Simulation summary

According to PBEsol, CsSnI2Br perovskite in P4/mmm, No. 123 has an atomic volume of 43.9 A^3/atom. According to PET-OMat-S (machine-learned potential), the tungsten molybdenum nitride W5MoN6 in P-6m2, No. 187 has a wavenumber of the lowest-lying optical phonon at the Brillouin zone centre (negative if imaginary) of 40.70 cm^-1. At the LDA level, Na3InF6 in Fm-3m (at 5 GPa) shows an atomic volume of 13.3 A^3/atom. According to PBEsol, the cadmium zinc scandium oxide CdZnSc4O8 in F-43m, No. 216 (remark: without LO-TO splitting) has a highest-frequency Γ mode without LO–TO splitting of 648 cm^-1. According to LDA, beta-lithium antimonide (on the lattice of Li3Bi) has a G_VRH of 25.61 GPa, an E_VRH of 58.62 GPa, a C11 of 41.11 GPa, a C12 of 20.65 GPa and a C44 of 46.51 GPa. At the r2SCAN+rVV10 level, intermetallic PtFe in Pm-3m, No. 221 (remark: not the ground state) shows a maximum spin magnetic moment on a single atom of 3.273 μB. When PtFe (P4/mmm) is measured, the ordered moment is 2.8 μB (for Fe). According to PBE, the lanthanum scandium aluminum oxide LaScAl2O6 in R32, No. 155 (remark: without LO-TO splitting) has a highest-frequency Γ mode without LO–TO splitting of 734 cm^-1. At the PBE+U level, the barium vanadium chromium oxide Ba3VCr2O9 in P63/mmc, No. 194 shows a net spin moment of 0.33 μB per atom. At the r2SCAN+rVV10 level, the platinum nickel silicide PtNiSi2 in P4mm, No. 99 shows an average DOS within approximately ±0.2 eV of the Fermi level of 0.242 states/eV per atom and an average electron speed at the Fermi level of 5.899 10⁵ m/s. At the PBE+D3(BJ) level, MoReS4 in P-6m2 shows an a of 3.139 Å, a cell length c of 11.92 Å, a volumetric mass density of 6.698 g/cc and an average nearest-neighbour interatomic distance of 2.398 Å. According to r²SCAN, NiSi2 (nickel disilicide) in Fm-3m, No. 225 has an average DOS within approximately ±0.2 eV of the Fermi level of 0.272 states/eV per atom and an average electron speed at the Fermi level of 6.748 10⁵ m/s. According to SevenNet-0 (machine-learned potential), MnPO4 (manganese(III) phosphate) in Cmcm, No. 63 (+1% biaxial strain in the (001) plane) has an atomic volume of 11.5 A^3/atom. According to LDA, In2AlP2As in Cm, No. 8 (-2% uniaxial strain along [010]) has a calculated lowest direct band-gap energy E_dir of 0.915 eV. According to PBE, the hafnium zirconium sulfide HfZr3S8 in R-3m, No. 166 has an atomic volume of 20.4 A^3/atom. At the PBE+D3(BJ) level, Ga3Se2S in Cm shows an orientationally averaged effective hole mass (harmonic average) of 0.270 m₀. At the Stillinger-Weber (force field) level, the cadmium zinc sulfide CdZnS2 in P3m1, No. 156 (+1% biaxial strain in the (0001) plane) shows an atomic volume of 22.4 A^3/atom. At the PBE+D3(BJ) level, SnGe3Si2N8 in Pm, No. 6 (+2.4% uniaxial strain along [100]) shows an electron effective mass of 0.31 m₀. According to SCAN, MgCd3S2Se2 in P3m1 (remark: doubtful: it includes the strain energy of another functional's geometry) has a formation energy per atom of -0.93 eV/atom. At the GFN1-xTB (tight binding) level, rock-salt GaAs in Fm-3m shows a bulk modulus K of 68 GPa. When GaAs (cubic, F-43m) is measured, the bulk modulus is 75 GPa. At the PBE level, a 2D sheet of MoReS2Te2 (+1.2% uniaxial strain along a shortest lattice vector) shows an average DOS within approximately ±0.2 eV of the Fermi level of 0.530 states/eV per atom. According to EAM (force field), intermetallic WMo5 in P2/m, No. 10 (-1% uniaxial strain along [100]) has an atomic volume of 15.7 A^3/atom. At the PET-OMat-S (machine-learned potential) level, Ti2W2AlC3 in P3m1 (+1% biaxial strain in the (0001) plane) shows an E_strain of 3.169 meV per atom and a mean in-plane stress σ_∥ (positive = tensile) of 4.117 GPa. At the PET-MAD-S 1.6 (machine-learned potential) level, ScTiN2 in Pmmn (-1% uniaxial strain along [010]) shows an atomic volume of 10.3 A^3/atom. According to PBE, the strontium zirconium iron oxide Sr2ZrFeO6 in Fm-3m, No. 225 (+1.6% uniaxial strain along [110], other dimensions held) has a net spin moment of 0.20 μB per atom.